Computed values

- Fe4CoIn2 [R-3m], +0.75% uniaxial strain along [0001]: PET-OMat-S (machine-learned potential) strain energy per atom 0.431 meV/atom, uniaxial stress (+ tensile, − compressive) 1.286 GPa
- BiSnIn2Au [P3m1]: HSE06 density of states N(E) averaged over approximately EF ± 0.2 eV 0.392 states/eV per atom
- Ta5Ti2 [I4/mmm], -3.6% biaxial strain in the (100) plane: EAM (force field) strain energy per atom 23.16 meV/atom, direction-averaged in-plane stress σip (positive for tension) -5.530 GPa
- C14H12CoN2O10 [P-1], at 4 GPa: rVV10 (remark: doubtful: it relaxed to a cell whose proportions differ from the given one's by over 8%) atomic volume 8.0 Å^3/atom; vs experiment: C14H12CoN2O10 (P-1) at ambient pressure: volume = 9.77 Å³/atom (293 K, diffraction)
- Hg2MgTe3 [Cc]: PBEsol Debye temperature ΘD from the average sound velocity 145.2 K
- boron phosphide [P63/mmc], +0.75% biaxial strain in the (0001) plane: LDA calculated min. direct gap 0.786 eV; vs experiment: BP (F-43m): smallest direct gap = 4.25 eV (film, photo- and electroreflectance)
- Al2SiO5 [Pnnm], at 16 GPa: HSE06 calculated min. direct gap 7.215 eV, median photon energy of the optical transitions 16.07 eV; vs experiment: Al2SiO5 (andalusite, Pnnm) at ambient pressure: band gap = 9.2 eV (300 K, normal-incidence specular reflectance)
- PdFr2F5 [P4/mmm], +1% biaxial strain in the (001) plane: PET-MAD-S 1.6 (machine-learned potential) atomic volume 22.3 Å^3/atom
- WCaO3 [Imma]: PBEsol atomic volume 11.9 Å^3/atom
- Mn2B3 [Cmcm], spins ferromagnetic: PBEsol (remark: without LO-TO splitting) maximum zone-center phonon frequency (no LO-TO splitting) 944 1/cm
- Pd2B [I4/mcm]: mBEEF atomic volume 11.5 Å^3/atom; vs experiment: Pd2B (Pnnm): volume = 12.47 Å³/atom (diffraction)
- TaRbP2O8 [C2/m], +1% uniaxial strain along [001]: DD-RSH-CAM calculated E_gap 7.34 eV